beta-Sn (I41/amd) (+0.5% uniaxial strain along [001]) was studied in DFT-r2SCAN, where its lowest optical phonon frequency at Γ (imaginary shown as negative) equals 49.29 1/cm.

Within DFT (LDA), NaCl-type NaH is found to have a calculated band gap of 3.5 eV.

Within PET-OMAD-S (machine-learned potential), KSiH$_3$ (P2$_1$/m, no. 11) is found to have a cell volume per atom of 15 Å3/atom. As measured, KSiH3 (Pnma) has a volume of 16.26 Å³/atom (diffraction).

Within SOGGA, AgRhS2 (R3m) is found to have a K$_0$ of 112 GPa.

BaCaSn2O6 (Imm2) was studied in rigid-ion Morse (force field), where its lowest optical phonon frequency at Γ (imaginary shown as negative) equals -54.18 1/cm.

Within TASK, Ga$_3$InSb$_4$ (Pmm2, no. 25) is found to have a m$_e$* of 0.03 m0.

Al$_5$InAsSb$_5$ (P3m1, no. 156) (at a pressure of 3 GPa) was studied in rSCAN, where its calculated band gap equals 1.0 eV.

Within DFT-PBEsol, MgNaCsO$_2$ (C2/c, no. 15) is found to have a mean high-frequency relative permittivity of 3.482 and a zero-frequency electronic refractive index (directional average) of 1.866.

Within DFT-HSE06, AlCd$_2$CuS$_4$ (I-4, no. 82) (using the CuHg$_2$AlS$_4$ cell parameters) is found to have a calculated band gap of 2.2 eV.

Na2Ca2PAs (P4mm) was studied in DFT-PBEsol, where its lowest optical phonon frequency at Γ (imaginary shown as negative) equals -51.99 1/cm, its mean high-frequency relative permittivity equals 6.656 and its zero-frequency electronic refractive index (directional average) equals 2.580.

Within DFT-PBEsol, BaTiO3 (R-3) (remark: without LO-TO splitting) is found to have a highest optical phonon frequency at Γ of 681 1/cm. Measurements on BaTiO3 (tetragonal perovskite, P4mm) find a highest zone-centre phonon of 520 cm⁻¹ (powder, 300 K, Raman spectroscopy).

Within DFT-HSE06, InCuIrHf (F-43m, no. 216) is found to have a calculated band gap of 0.0 eV.